DFT results

Crystal; Space group; System; experiment; Method; Remark; Result
ReS3TeW; P3m1, trigonal; on the lattice of VReS3Te; -; PBE+D3(BJ); -; net moment 0.04 μB/atom
lead zirconium tin oxide Pb2ZrSnO6; P4mm, tetragonal; -; -; PBE; doubtful: it includes the strain energy of another functional's geometry; energy of formation -1.85 eV/atom
molybdenum vanadium selenide Mo3VSe8; Pmm2, orthorhombic; +4.5% shear strain between [001] and [010]; -; r2SCAN+D3(BJ); -; computed band gap 0.00 eV
wurtzite GaP; -; -; GaP (P63mc): band gap = 2.19 eV (nanostructure, film, 10 K, photoluminescence excitation); PBEsol; -; computed band gap 1.27 eV
cobalt nickel silicide Co4NiSi10; R-3m, rhombohedral; -3% biaxial strain in the (10-10) plane; -; PBE; -; "lattice constant a 3.846 Å; lattice constant c 45.14 Å; density 5.110 g/cm³; mean distance to the nearest neighbour 2.267 Å; shortest distance from Si to its first shell of neighbours 2.238 Å; longest distance from Si to its first shell of neighbours 2.736 Å"
ordered AlTe0.5Se0.25S0.25; P3m1, trigonal; at 2 GPa; -; PBE+D3(BJ); -; lowest optical phonon at the zone centre (negative if imaginary) 31.71 cm⁻¹
bismuthinite (Bi2S3); -; +2.4% biaxial strain in the (001) plane; "Bi2S3 (Pnma): a = 11.269, b = 3.972, c = 11.129 Å (diffraction, on the paper's own axes); unstrained Bi2S3 (Pnma): density = 7 g/cm³"; r2SCAN+D3(BJ); -; "lattice constant a 11.62 Å; lattice constant b 4.077 Å; lattice constant c 10.90 Å; density 6.610 g/cm³; mean distance to the nearest neighbour 2.656 Å; shortest distance from S to its first shell of neighbours 2.601 Å"
B1 NSc; -; -1.5% biaxial strain in the (001) plane; unstrained NSc (Fm-3m): volume = 11.39 Å³/atom (diffraction); PET-OMat-S (machine-learned potential); -; volume 11.3 Å³/atom
Al4AsSb3; P3m1; -; -; PET-MAD-S 1.6 (machine-learned potential); -; bulk modulus 55 GPa
Al2GaIn2N8Y3; Cm, monoclinic; -; -; PBEsol; doubtful; hole mass (harmonic mean over directions) 0.953 m_e
cesium palladium fluoride Cs2PdF6; Fm-3m, cubic; -1% uniaxial strain along [111]; -; SCAN; doubtful; hole mass (harmonic mean over directions) 5.106 m_e
ordered GaAs0.5Sb0.5; R3m, rhombohedral; +3% uniaxial strain along [0001]; -; CHGNet 0.3.0 (machine-learned potential); -; volume 26.8 Å³/atom